First-principles data

| Formula | Symmetry | System | Theory | Remark | Result | lab value |
|---|---|---|---|---|---|---|
| SbGa3P3As | R3m | - | DFT-PBEsol | - | theoretical band gap 0.00 eV | - |
| ZnSiSbAs | I212121 | - | B1WC | doubtful: it includes the strain energy of another functional's geometry | ΔE_mix vs. I-42d ZnSiAs2 and I-42d ZnSiSb2 34.10 meV/atom | - |
| hafnium tin platinum selenide HfSnPt3Se10 | P3m1 | at 1.5 GPa | HSE06+D3(BJ) | - | volume per atom 20.6 Å³ per atom | - |
| WHfCS | P-6m2 | - | DFT (r2SCAN) | - | volume per atom 13.9 Å³ per atom | - |
| intermetallic Mg3Pt2Au | P4/mmm | +0.75% biaxial strain in the (110) plane | SCAN | - | density of states within about 0.2 eV of the Fermi energy 0.226 states/eV per atom | - |
| TaPt | P4/mmm | - | DFT (LDA) | - | density of states within about 0.2 eV of the Fermi energy 0.553 states/eV per atom; avg. Fermi velocity v_F 6.407 10⁵ m/s | - |
| ordered Cs0.5K0.5AgTe | P-3m1 | - | DFT-PBEsol | without LO-TO splitting | ω_max(Γ) 143 cm^-1 | - |
| NiAs-type MgTe | P63/mmc | +3% biaxial strain in the (11-20) plane, other dimensions held | DFT-PBEsol | - | lowest zone-center optical phonon frequency (negative if imaginary) 82.26 cm^-1; mean clamped-ion dielectric constant 9.142; direction-averaged n(0) 3.024 | - |
| Ag2HgGeS2TeSe | P1 | - | MACE-MPA-0 (machine-learned potential) | - | volume per atom 26.9 Å³ per atom | - |
| intermetallic CrPb2 | I4/mmm | - | hybrid DFT (HSE06) | not the ground state; doubtful: it relaxed to a cell whose proportions differ from the given one's by over 8% | theoretical band gap 0.00 eV | - |
| intermetallic Y3AgGa2 | P4/mmm | - | rev-vdW-DF2 | - | density of states within about 0.2 eV of the Fermi energy 0.729 states/eV per atom | - |
| TaNb2Co6Ga3 | Immm | - | DFT-PBEsol | - | ΔE_f -0.36 eV/atom | - |
| Ag2SnCdCl6 | R3 | - | hybrid DFT (HSE06) | - | theoretical band gap 3.64 eV | - |
| rubidium silver gallium fluoride RbAgGaF6 | C2 | - | DFT (r2SCAN) | doubtful: the average over energy may be far from the value at the Fermi level itself, and can even change the other way | density of states within about 0.2 eV of the Fermi energy 0.613 states/eV per atom | - |
| BeTe | P42/mnm | - | hybrid DFT (HSE06) | - | theoretical band gap 2.69 eV | BeTe (zincblende, F-43m): band gap = 2.7 eV |
| Pt3TeS5 | Cm | - | r²SCAN+D3(BJ) | - | lattice parameter a 12.14 Å; b-axis length 3.628 Å; cell parameter along the c axis 8.207 Å; density ρ 8.124 g/cm³; ⟨d_NN⟩ 2.413 Å; lattice parameter β (conventional cell) 99.14 ° | - |
| SbGa3P2As2 | P3m1 | at 4 GPa | hybrid DFT (HSE06) | - | volume per atom 22.9 Å³ per atom | - |
| Ca3InO | Pm-3m | at 4 GPa | DFT (r2SCAN) | - | density of states within about 0.2 eV of the Fermi energy 0.658 states/eV per atom; direction-averaged Drude plasma frequency 3.823 eV; direction-averaged resistivity scaling figure of merit (ρ_0λ) 15.43 10⁻¹⁶ Ω m² | - |
| ZrPd3Au2 | Cmmm | +2% biaxial strain in the (001) plane, other dimensions held | DFT (r2SCAN) | - | density of states within about 0.2 eV of the Fermi energy 0.324 states/eV per atom; elastic strain energy 14.03 meV/atom; half-trace of the in-plane stress tensor (compression negative) 6.418 GPa | - |
| intermetallic Pt3Au2 | P-3m1 | - | PET-MAD-S 1.6 (machine-learned potential) | - | ΔE_f 0.04 eV/atom | - |
| ordered TiSiTe0.5Se0.5 | P4mm | - | DFT-PBEsol | - | C33 66.04 GPa; C44 69.67 GPa; VRH Poisson's ratio 0.199; polycrystalline P-wave velocity 5.401 km s⁻¹; shear sound speed (polycrystalline) 3.312 km s⁻¹; Debye temperature derived from elastic moduli 420.9 K | - |
| intermetallic TiNi3Zn2 | P4/mmm | - | DFT (LDA) | doubtful: it includes the strain energy of another functional's geometry | ΔE_f -0.32 eV/atom | - |
| V2TiS4Se2 | P-3m1 | - | rVV10 | - | lowest zone-center optical phonon frequency (negative if imaginary) 25.65 cm^-1 | - |
| intermetallic Co10TiAl | Imm2 | - | PET-OMat-S (machine-learned potential) | - | shear sound speed (polycrystalline) 2.972 km s⁻¹; Debye temperature derived from elastic moduli 441.5 K | - |
| ordered Cd0.75Hg0.25Se0.5S0.25Te0.25 | Cm | - | DFT-PBEsol | - | lowest zone-center optical phonon frequency (negative if imaginary) 19.54 cm^-1 | - |
| Ba2LaTaO6 | R-3 | +0.8% uniaxial strain along [1-100] | DFT (r2SCAN) | - | volume per atom 16.2 Å³ per atom | - |
| Rb2ThAu2Se4 | C2/m | - | DFT-PBEsol | - | volume per atom 27.7 Å³ per atom | - |
| PdSe2F | C2221 | +1% uniaxial strain along [100] | DFT-PBEsol | - | lowest zone-center optical phonon frequency (negative if imaginary) 56.23 cm^-1 | - |
| TaIrCoAl | R3m | -3% biaxial strain in the (110) plane | DFT (r2SCAN) | - | volume per atom 13.8 Å³ per atom | - |
| ordered Hf0.5Ti0.5SnC2 | P3m1 | -3% biaxial strain in the (11-20) plane | DFT-PBEsol | doubtful | low-frequency dielectric constant 18.7 | - |
| cadmium zinc telluride CdZn2Te3 | Cc | +1.5% biaxial strain in the (001) plane | DFT-PBEsol | without LO-TO splitting | ω_max(Γ) 176 cm^-1 | - |
| MgKBO3 | C2/c | - | DFT (r2SCAN) | - | ΔE_f -2.58 eV/atom | - |